{"compound": "CaSbNO₂", "space_group": "Ima2, #46", "method": "LDA", "calculated band gap E_g [eV]": 0.69}
{"compound": "Bi₃AlSe₆", "space_group": "R3m, #160", "method": "r²SCAN+D3(BJ)", "mass density [g/cm3]": 6.943, "⟨d_NN⟩ [Å]": 2.788, "a-axis lattice constant [Å]": 4.002, "length of lattice vector c [Å]": 58.34, "average Al-site bond length (6 nearest neighbors) [Å]": 2.684}
{"compound": "TiRuCoP₂", "space_group": "I-4m2, #119", "system": "using the ScRuCoP₂ cell parameters", "method": "r2SCAN", "mean density of states in a window of roughly ±0.2 eV centred on E_F [states/eV per atom]": 0.563, "free-carrier plasma energy averaged over all directions [eV]": 3.852, "Drude plasma frequency for light polarized in the basal plane [eV]": 3.271, "c-axis Drude plasma frequency [eV]": 4.808, "direction-averaged ρλ [10⁻¹⁶ Ω m²]": 13.07, "basal-plane resistivity scaling figure of merit (ρ_0λ) [10⁻¹⁶ Ω m²]": 16.66}
{"compound": "RuCoNiAl3", "space_group": "P3m1", "method": "optPBE-vdW", "atomic volume [Å³/atom]": 12.5}
{"compound": "Ga₂Al₂AsSb₃", "space_group": "Cm, #8", "method": "PET-OMat-S (machine-learned potential)", "remark": "without LO-TO splitting", "maximum zone-center phonon frequency (no LO-TO splitting) [cm-1]": 320}
{"compound": "CoFe", "space_group": "R-3m, #166", "method": "HSE06", "atomic volume [Å³/atom]": 11.8, "lab value": "CoFe (Pm-3m): volume 11.66 Å³/atom (diffraction)"}
{"compound": "YIrGa₅", "space_group": "P4/mmm, #123", "method": "r2SCAN", "E_f [eV per atom]": -0.60}
{"compound": "monoclinic Cu2GeS3", "space_group": "Cc", "system": "+0.5% biaxial strain in the (010) plane", "method": "r2SCAN", "a-axis lattice constant [Å]": 6.455, "b [Å]": 11.17, "length of lattice vector c [Å]": 6.476, "mass density [g/cm3]": 4.453, "⟨d_NN⟩ [Å]": 2.251, "shortest bond length from S to its first coordination sphere [Å]": 2.213, "lab value": "Cu2GeS3 (Cc): a = 6.449, b = 11.319, c = 6.428 Å (on the paper's own axes); unstrained Cu2GeS3 (Cc): density 4.36 g/cm³"}
{"compound": "Ga2Al2N3As", "space_group": "P3m1", "system": "at 5 GPa", "method": "r2SCAN", "relative volume change [%]": -3.417}
{"compound": "Mg₂Cd₃Se₂Te₃", "space_group": "Imm2, #44", "method": "PBEsol", "remark": "doubtful", "total (electronic + ionic) dielectric constant": 9.9}
{"compound": "Ti₂WB₆", "space_group": "R-3m, #166", "method": "AM05", "E_f [eV per atom]": -0.88}
{"compound": "Ag₃NbSe₄", "space_group": "P-43m, #215", "method": "PBEsol", "remark": "without LO-TO splitting", "maximum zone-center phonon frequency (no LO-TO splitting) [cm-1]": 282}
{"compound": "211 MAX phase vanadium aluminium carbide", "system": "(11-20) plane strained biaxially by -1%", "method": "PBEsol", "mean density of states in a window of roughly ±0.2 eV centred on E_F [states/eV per atom]": 0.539, "E(ε) − E(0) [meV per atom]": 3.067, "direction-averaged in-plane stress σ_ip (positive for tension) [GPa]": -4.267}
{"compound": "In₂Sc₃P₄N", "space_group": "Cm, #8", "method": "PET-OMAD-S (machine-learned potential)", "E_f [eV per atom]": -0.83}
{"compound": "hcp cobalt metal", "system": "+4.5% shear deformation between [1-100] and [0001]", "method": "PBEsol", "mean density of states in a window of roughly ±0.2 eV centred on E_F [states/eV per atom]": 0.858, "mean Fermi velocity ⟨v_F⟩ [10⁵ m/s]": 3.431, "spin polarisation of the electronic states near the Fermi level [%]": -62.27, "largest atomic spin magnetic moment [Bohr magnetons]": 1.635, "E(ε) − E(0) [meV per atom]": 7.547, "shear stress σ_s [GPa]": 5.007, "lab value": "unstrained Co (P63/mmc): ordered moment 1.72 μB (for Co, 0 K, neutron diffraction)"}
{"compound": "MgInAlTe₄", "space_group": "I-4, #82", "system": "-1% [100] uniaxial strain", "method": "r2SCAN", "E(ε) − E(0) [meV per atom]": 0.271, "uniaxial stress (+ tensile, − compressive) [GPa]": -0.253}
{"compound": "La3Al", "space_group": "Pm-3m", "method": "r2SCAN", "atomic volume [Å³/atom]": 31.0}
{"compound": "La2PtAl3", "space_group": "R-3m", "system": "at 1 GPa", "method": "r²SCAN+SOC", "atomic volume [Å³/atom]": 20.9}
{"compound": "Ag₂HgGeTe₄", "space_group": "I-4, #82", "system": "(001) plane strained biaxially by +0.75%", "method": "B1WC", "remark": "doubtful: the gap is so narrow that the bands may be crossed or inverted", "calculated band gap E_g [eV]": 0.09}
{"compound": "TaTiW", "space_group": "Imma, #74", "method": "EAM (force field)", "B_0 [GPa]": 185}
{"compound": "Ta₂W₃Ru₂", "space_group": "R-3m, #166", "method": "LDA", "mean density of states in a window of roughly ±0.2 eV centred on E_F [states/eV per atom]": 0.828}
{"compound": "Ga₂NP", "space_group": "R3m, #160", "system": "-1% [1-100] uniaxial strain", "method": "WC", "mean density of states in a window of roughly ±0.2 eV centred on E_F [states/eV per atom]": 0.078}
{"compound": "Au₄H₄SeS₃", "space_group": "Cm, #8", "method": "rVV10", "E_f [eV per atom]": -0.13}
{"compound": "SiSn", "space_group": "P-6m2", "system": "-1% biaxial strain in the (0001) plane", "method": "PET-OMAD-S (machine-learned potential)", "E(ε) − E(0) [meV per atom]": 2.157, "direction-averaged in-plane stress σ_ip (positive for tension) [GPa]": -1.295}